formula, space group, system, functional, remark, result, experiment
4H-ZnS, P63mc, "C substituting for S (site 1 of 2), 1 in 16", DFT (r2SCAN), -, lattice parameter a 3.781 Å; c-axis length 12.33 Å; average distance from the dopant site to its 4 nearest neighbors 2.056 Å; atomic volume change ΔΩ/Ω_0 -2.502 %, -
monoclinic ordered CsPbI0.5Br2.5, Cm, -, PET-OMAD-S (machine-learned potential), -, Voigt–Reuss–Hill shear modulus 6.84 GPa; E_Hill 18.00 GPa; highest Γ-point phonon frequency of the simulation cell 138.6 cm^-1; mixing energy relative to CsPbI3 and CsPbBr3 in the Cmcm structure 1.684 meV atom⁻¹; ν_VRH 0.315; longitudinal wave speed c_L in a polycrystal 2.206 km s⁻¹, -
KOsF6, R-3, "(11-20) surface, 11.3 Å film", DFT (PBEsol), -, VBM depth below vacuum 6.98 eV, -
tetragonal MgMnAu14, P4/mmm, "neutral H interstitial (H_i), 32-site supercell, all Δμ = 0 relative to the elemental phases", DFT (PBEsol), -, defect formation enthalpy ΔH_f 0.84 eV, -
hexagonal cesium magnesium triiodide, P63/mmc, "(10-10) surface, thickness t = 14.1 Å", DFT (PBEsol), -, VBM depth below vacuum 5.30 eV, -
tetragonal ScAlGe, P4/nmm, "neutral interstitial Sc (Sc_i), 24-site supercell, all Δμ = 0 relative to the elemental phases", r²SCAN+SOC, -, defect formation enthalpy ΔH_f 4.65 eV, -
monoclinic La3Zn8In3, C2/m, "In-site Mg (Mg_In) (8-fold site), 1 out of 6", DFT (r2SCAN), -, substitution energy E_sub 0.29 eV, -
Hf4ZrSe8Te2, P3m1, "neutral Hf vacancy (site 2 of 4), 45-atom cell", HSE12s, -, D(E) averaged from about 0.4 eV below to about 0.4 eV above E_F 0.095 states/eV per atom, -
rhombohedral V5Co8, R-3m, -, PET-OMat-S (machine-learned potential), -, Voigt–Reuss–Hill shear modulus 96.48 GPa; E_Hill 248.6 GPa; C11 349.2 GPa; C12 129.2 GPa; C13 116.0 GPa; C33 339.3 GPa, -
tetragonal RhPd8, I4/mmm, "(110) surface, thickness t = 11.6 Å", r²SCAN+SOC, doubtful: it includes the strain energy of another functional's geometry, specific surface energy 1.73 J m-2, -
tetragonal Co2ZrSi2, I4/mmm, "Si-site Ge (Ge_Si), 1 out of 10", PET-MAD-S 1.6 (machine-learned potential), -, substitution energy E_sub 0.82 eV, -
Pt4InP, P4/mmm, "neutral In vacancy, 24-atom cell, from the pure elements", DFT-LDA, doubtful: it includes the strain energy of another functional's geometry, defect formation enthalpy ΔH_f 4.23 eV, -
Y2GaTe, R-3m, "(11-20) surface, 10.1 Å film", TM, -, D(E) averaged from about 0.2 eV below to about 0.2 eV above E_F 0.581 states/eV per atom, -
cubic BeHg3Te4, P-43m, "Hg-site Ga (Ga_Hg), 1 out of 12", hybrid DFT (HSE06), -, calculated width of the largest electronic gap close to E_F 0.737 eV; calculated HOMO-LUMO gap 0.000 eV, -
cubic YScPd2, Fm-3m, "neutral vacancy on the Sc sublattice (V_Sc), cell size N_atoms = 32", hybrid DFT (HSE06), -, D(E) averaged from about 0.4 eV below to about 0.4 eV above E_F 0.504 states/eV per atom, -
Sr2NF, -, "(001) film, about 13 Å thick", hybrid DFT (HSE06), -, "calculated direct gap E_g,dir 1.677 eV", -
hexagonal Zr2Ga, P63/mmc, "(10-10) surface, thickness t = 8.3 Å", hybrid DFT (HSE06), doubtful: it includes the strain energy of another functional's geometry, specific surface energy 2.10 J m-2, -
orthorhombic Li3Ge, Immm, -, DFT (PBEsol), -, c-axis length 6.214 Å; crystallographic density D_x 2.603 g/cm^3, -
monoclinic indium(II) telluride, C2/m, -, LDA (VWN), doubtful: the gap is so narrow that the bands may be crossed or inverted, calculated VBM–CBM gap 0.09 eV, "InTe (I4/mcm): band gap = 0.22 eV (polycrystal, optical absorption)"
Fe2Co3Pt5, P4/mmm, "Ir substituting for Pt (site 1 of 3), 10% Ir", DFT (r2SCAN), -, D(E) averaged from about 0.4 eV below to about 0.4 eV above E_F 0.705 states/eV per atom; electron spin polarization in an energy window around E_F -53.76 %; M_tot per cell 28.96 Bohr magnetons; largest on-site spin moment 3.191 Bohr magnetons, -
D03 triiron silicide, -, "Fe-site Ta (Ta_Fe) (next to 4 Fe and 4 Si), 1 out of 24", PBEsol+DMFT, -, largest long-lived d-shell local moment in the paramagnetic state 2.363 Bohr magnetons; maximum short-time (τ = 0) d-shell moment 2.620 Bohr magnetons, -
NaSr2RuO6, P21/c, "neutral Ru vacancy, 40-atom cell", DFT (PBEsol), -, M_tot per cell 4 Bohr magnetons; largest on-site spin moment 0.713 Bohr magnetons, -
trigonal tin ditelluride, P-3m1, "(0001) surface, thickness t = 17.1 Å", MS-PBEl, -, D(E) averaged from about 0.2 eV below to about 0.2 eV above E_F 0.542 states/eV per atom, -
wakefieldite (yttrium vanadate), -, -, PET-OMat-S+D3(BJ) (machine-learned potential), -, Voigt–Reuss–Hill shear modulus 48.06 GPa; E_Hill 128.5 GPa; C11 235.3 GPa; C12 51.78 GPa; C13 83.33 GPa; C33 292.2 GPa, "Young's modulus = 133 GPa, C11 = 244.5 GPa (zircon, 300 K, ultrasonic), C12 = 48.9 GPa, C13 = 81.2 GPa, C33 = 313.7 GPa (zircon, 300 K, ultrasonic)"
PtPd3Ni4, I4/mmm, -, SOGGA, -, magnetic moment per atom 0.54 μB/atom, -
Hf2Sn3S10, P-3m1, "neutral S vacancy (site 5 of 5), 45-atom cell, from the pure elements", r²SCAN+D3(BJ), -, defect formation enthalpy ΔH_f 1.99 eV, -
rhombohedral ordered In0.2Ga0.8As0.6Sb0.4, R3m, "(11-20) surface, thickness t = 8.4 Å", SG4, -, calculated VBM–CBM gap 0.83 eV, -
tetragonal K2TiFeO6, P4mm, "neutral vacancy on the O sublattice (V_O) (next to 1 Ti), cell size N_atoms = 40", DFT (r2SCAN), -, largest on-site spin moment 3.323 Bohr magnetons, -
Pb5CdS6, C2/m, "(010) surface, 18.5 Å film", BEEF-vdW, -, E_vac − E_CBM 3.92 eV, -
monoclinic Fe2Co3Pt2Ni, C2, "Ni-site B (B_Ni), 1 out of 4", MACE-MPA-0 (machine-learned potential), -, substitution energy E_sub 1.51 eV, -
TaNbAs2, Imm2, "neutral As vacancy (next to 2 Nb and 4 Ta), under -2.4% of biaxial strain in the (001) plane ({001} on the underlying tetragonal axes), 36-atom cell, from the pure elements", DFT (PBEsol), -, defect formation enthalpy ΔH_f 4.02 eV, -
tetragonal Ca4Ni3Bi8, P-4m2, "neutral vacancy on the Ni sublattice (V_Ni) (site 3 of 3), cell size N_atoms = 30", DFT (r2SCAN), -, D(E) averaged from about 0.4 eV below to about 0.4 eV above E_F 0.585 states/eV per atom, -